Calculated properties

hexagonal Al3Cu5 [P-6m2]; DFT-PBE; cell length a: 4.102 Å; lattice parameter c: 7.556 Å; crystallographic density D_x: 6.013 g/cm^3; average distance from each atom to its closest neighbor: 2.424 Å
1T-HfSe2 [P-3m1], at 4 GPa; r2SCAN+D3(BJ); cell length a: 3.683 Å; lattice parameter c: 5.873 Å; crystallographic density D_x: 8.096 g/cm^3; average distance from each atom to its closest neighbor: 2.641 Å; minimum distance from Se to its nearest neighbors: 2.641 Å; largest Se–ligand distance in the first coordination shell: 2.641 Å; vs measured: HfSe2 (P-3m1) at ambient pressure: a = 3.742, c = 6.153 Å (powder X-ray diffraction), density = 7.46 g/cm³